Computed values

Compound & Space group & System & Theory & Remark & Result & experiment \\
\hline
AlLaO$_3$ & I4/mcm & - & SG4 & - & calculated widest gap in the density of states around E$_F$ 3.454 eV; calculated HOMO-LUMO energy gap ΔE$_{HL}$ 3.454 eV & AlLaO3 (R-3c): band gap = 5.6 eV (single crystal, optical measurement) \\
Ti2GeO6 & C2/c & Ga substituting for Ge, 1 in 4 & HSE06 hybrid DFT & - & calculated widest gap in the density of states around E$_F$ 4.788 eV; calculated HOMO-LUMO energy gap ΔE$_{HL}$ 0.350 eV; total spin moment per cell 1 Bohr magnetons; largest atomic spin magnetic moment 0.290 Bohr magnetons & - \\
Zn$_6$SSe$_5$ & Pmm2 & neutral missing selenium atom (v$_\text{Se}$) (site 3 of 3), 24 atoms per supercell & HSE06 hybrid DFT & - & calculated widest gap in the density of states around E$_F$ 1.792 eV; calculated HOMO-LUMO energy gap ΔE$_{HL}$ 1.792 eV & - \\
SnNa$_2$Br$_4$ & Cmmm & - & r²SCAN0 & - & calculated widest gap in the density of states around E$_F$ 4.255 eV; calculated HOMO-LUMO energy gap ΔE$_{HL}$ 4.255 eV & - \\
β′-MoO$_3$ & P2$_1$/c & lutetium on the molybdenum site (Lu$_\text{Mo}$) (site 1 of 2), site fraction 1/8 & HSE06 hybrid DFT & doubtful & calculated widest gap in the density of states around E$_F$ 1.925 eV & undoped MoO3 (orthorhombic layer structure, Pbnm, Pnma): band gap = 3.05 eV (298 K) \\
K$_2$H$_4$CdCr$_2$O$_{10}$ & P-1 & cesium on the potassium site (Cs$_\text{K}$), 16.7% Cs doping & N12 & - & calculated widest gap in the density of states around E$_F$ 2.744 eV; calculated HOMO-LUMO energy gap ΔE$_{HL}$ 2.744 eV & - \\
Ti$_4$Pb$_2$O$_9$F$_2$ & C2/m & neutral lead self-interstitial (Pb$_\text{i}$), 34 atoms per supercell & DD-r²SCANH & - & calculated widest gap in the density of states around E$_F$ 2.764 eV; calculated HOMO-LUMO energy gap ΔE$_{HL}$ 0.588 eV & undoped Ti4Pb2O9F2 (C2/m): optical gap = 3.0 eV (at an unstated temperature, by diffuse reflectance spectroscopy) \\
Cs2Tl3Br5 & C2/m & Pb substituting for Tl (6-fold site), 1 in 9 & HSE06 hybrid DFT & - & calculated widest gap in the density of states around E$_F$ 3.287 eV; calculated HOMO-LUMO energy gap ΔE$_{HL}$ 0.000 eV & - \\